{"formula": "TiTaGe2", "sg": "Pmm2", "xc": "PBEsol", "density of states within about 0.2 eV of the Fermi level [states/eV per atom]": 0.472, "mean Fermi velocity [10⁵ m/s]": 5.805}
{"formula": "CdHgTe2", "sg": "P3m1", "case": "under 4 GPa", "xc": "PBEsol", "lattice constant a [Å]": 4.472, "lattice constant c [Å]": 7.347, "density [g/cm³]": 7.415, "mean distance to the nearest neighbour [Å]": 2.742, "shortest distance from Hg to its first shell of neighbours [Å]": 2.748, "longest distance from Hg to its first shell of neighbours [Å]": 2.751}
{"formula": "KSnH3", "sg": "Pm-3m", "xc": "PBEsol", "formation energy [eV/atom]": 0.0}
{"formula": "CaAl2HfO6", "sg": "R32", "xc": "PBEsol", "formation energy [eV/atom]": -3.2}
{"formula": "TaCuAl2", "sg": "I4/mmm", "case": "+3.38% shear strain between [100] and [001]", "xc": "PBE", "mean distance to the nearest neighbour [Å]": 2.693, "shortest distance from Cu to its first shell of neighbours [Å]": 2.697, "longest distance from Cu to its first shell of neighbours [Å]": 2.924}
{"formula": "Pb3ZnSe4", "sg": "R-3m", "xc": "GFN1-xTB (tight binding)", "elastic constant C44 [GPa]": 20.27}
{"formula": "LiSbO2", "sg": "R-3m", "xc": "LDA", "volume [Å³/atom]": 12}
{"formula": "TaCo2", "sg": "Fd-3m", "experiment": "volume = 12.59 Å³/atom (diffraction)", "xc": "PBEsol", "volume [Å³/atom]": 12}
{"formula": "wurtzite ZnSe", "experiment": "ZnSe (F-43m): shear modulus = 28.9 GPa (polycrystal, ultrasonic pulse-echo overlap); ZnSe (zincblende, F-43m): Young's modulus = 67 GPa", "xc": "PBE", "shear modulus (Hill average) [GPa]": 26.86, "Young's modulus (Hill average) [GPa]": 69.59, "elastic constant C11 [GPa]": 94.77, "elastic constant C12 [GPa]": 42.21, "elastic constant C13 [GPa]": 31.27}
{"formula": "tetragonal TaRu", "xc": "r²SCAN", "density of states within about 0.2 eV of the Fermi level [states/eV per atom]": 0.985, "mean Fermi velocity [10⁵ m/s]": 4.969}
{"formula": "CaHfAg2Sn4", "sg": "P4/mmm", "case": "-0.5% uniaxial strain parallel to [110]", "xc": "PBEsol", "lattice constant a [Å]": 4.525, "lattice constant c [Å]": 8.553, "density [g/cm³]": 8.621, "mean distance to the nearest neighbour [Å]": 3.079, "shortest distance from Ag to its first shell of neighbours [Å]": 3.044, "longest distance from Ag to its first shell of neighbours [Å]": 3.209}
{"formula": "Zr2In3Al3", "sg": "P-4m2", "case": "+3% uniaxial strain along [001], other dimensions held", "xc": "PBE", "calculated band gap [eV]": 0.0}